Computed values

- Cu₄SnGeS₂Te₄ (Pmm2), 1 + 1 superlattice: GGA-PBEsol E_form -0.15 eV/atom
- BaPdRuSi₂ (I-4m2): GGA-PBEsol E_form -0.68 eV/atom
- InAl₂NP₂ (P3m1): r²SCAN E_form -0.58 eV/atom
- HfFeIr₂Co₂AlGa (P-4m2), 1 + 1 superlattice: MACE-MPA-0 (machine-learned potential) E_form -0.51 eV/atom
- Cr₂NiB₂ (Immm): MACE-MPA-0 (machine-learned potential) E_form -0.36 eV/atom
- Hf2InC (R-3m): r²SCAN E_form -0.82 eV/atom
- hexagonal MgB₂: AM05 E_form -0.12 eV/atom; vs measured: formation enthalpy = -55.66 kJ/mol (calorimetry)
- D0a Cu₃Ti: PET-OMAD-S (machine-learned potential) E_form -0.11 eV/atom